Calculated properties

When ordered W<sub>0.5</sub>Mo<sub>0.5</sub>Ge<sub>0.5</sub>Si<sub>1.5</sub> (space group #8) is calculated with DFT (LDA), the average DOS within approximately ±0.2 eV of the Fermi level is 0.107 states/eV per atom.
When ZnGeN<sub>2</sub> (space group #187) is calculated with DFT (r2SCAN) (remark: doubtful), the average DOS within approximately ±0.2 eV of the Fermi level is 0.314 states/eV per atom.
When the copper zinc gallium selenide CuZn<sub>2</sub>GaSe<sub>4</sub> (space group #160) (ε<sub>biax</sub> = +1% in the (0001) plane) is calculated with DFT (r2SCAN), the average DOS within approximately ±0.2 eV of the Fermi level is 0.236 states/eV per atom, the energy difference ΔE with respect to the unstrained lattice is 1.833 meV per atom and the average of the two in-plane principal stresses (tension taken as positive) is 1.264 GPa.
We ran DFT (PBEsol) on the cobalt palladium nickel silicide CoPdNiSi<sub>6</sub> (space group #156) and found that its average DOS within approximately ±0.2 eV of the Fermi level is 0.211 states/eV per atom.
We ran DFT (r2SCAN) on the titanium ruthenium nickel silicide TiRu<sub>2</sub>NiSi<sub>4</sub> (space group #6) (remark: doubtful: the average over energy may be far from the value at the Fermi level itself, and can even change the other way) and found that its average DOS within approximately ±0.2 eV of the Fermi level is 0.403 states/eV per atom.
When infinite-layer CaFeO<sub>2</sub> (space group #123) is calculated with revPBE, the average DOS within approximately ±0.2 eV of the Fermi level is 0.449 states/eV per atom, the Fermi velocity averaged over the Fermi surface is 3.731 10⁵ m/s, the DOS spin polarization near E<sub>F</sub> is -58.11 % and the highest spin moment of any atom is 2.514 Bohr magnetons.
We ran DFT (PBEsol) on Cu<sub>6</sub>InBi intermetallic (space group #25) (ε<sub>biax</sub> = +1.2% in the (001) plane) and found that its average DOS within approximately ±0.2 eV of the Fermi level is 0.300 states/eV per atom.
We ran DFT (PBE) on the lithium gallium germanide LiGaGe (space group #186) (ε<sub>biax</sub> = -2% in the (0001) plane) (remark: doubtful) and found that its average DOS within approximately ±0.2 eV of the Fermi level is 0.059 states/eV per atom.
We ran DFT (LDA) on a 2D form of HfSnTe8Zr2 (+0.8% biaxial strain in its plane) (remark: doubtful) and found that its average DOS within approximately ±0.2 eV of the Fermi level is 0.336 states/eV per atom.
We ran DFT (PBEsol) on LiHfZr<sub>2</sub> intermetallic (space group #25) (+1.5% axial strain along [001] at fixed cross-section) and found that its average DOS within approximately ±0.2 eV of the Fermi level is 1.242 states/eV per atom, its Fermi velocity averaged over the Fermi surface is 2.441 10⁵ m/s, its energy difference ΔE with respect to the unstrained lattice is 0.973 meV per atom and its uniaxial stress σ (positive in tension) is 1.264 GPa.
When the strontium niobium tin oxide Sr<sub>2</sub>NbSnO<sub>6</sub> (space group #123) (2 GPa) is calculated with DFT (PBE), the average DOS within approximately ±0.2 eV of the Fermi level is 0.325 states/eV per atom.
When rocksalt CdTe is calculated with DFT (PBE), the average DOS within approximately ±0.2 eV of the Fermi level is 0.417 states/eV per atom and the Fermi velocity averaged over the Fermi surface is 5.806 10⁵ m/s.
When ordered Ta<sub>0.4</sub>Nb<sub>0.6</sub>N (space group #187) (ε<sub>biax</sub> = -2.25% in the (0001) plane) is calculated with DFT (r2SCAN) (remark: doubtful), the average DOS within approximately ±0.2 eV of the Fermi level is 0.038 states/eV per atom.
We ran DFT (r2SCAN) on the palladium sulfide PdS<sub>2</sub> (space group #164) (3 GPa) and found that its average DOS within approximately ±0.2 eV of the Fermi level is 0.296 states/eV per atom.
When the cesium manganese phosphide CsMn<sub>2</sub>P<sub>2</sub> (space group #139) (ε<sub>biax</sub> = -2.25% in the (110) plane) is calculated with DFT (r2SCAN), the average DOS within approximately ±0.2 eV of the Fermi level is 0.549 states/eV per atom, the DOS spin polarization near E<sub>F</sub> is -26.95 % and the highest spin moment of any atom is 2.232 Bohr magnetons. When unstrained CsMn2P2 (I4/mmm) is measured, the ordered moment is 2.94 μB (for Mn, 3.5 K, neutron powder diffraction).
When B2 RuSc is calculated with DFT (PBE), the average DOS within approximately ±0.2 eV of the Fermi level is 0.928 states/eV per atom and the Fermi velocity averaged over the Fermi surface is 5.181 10⁵ m/s.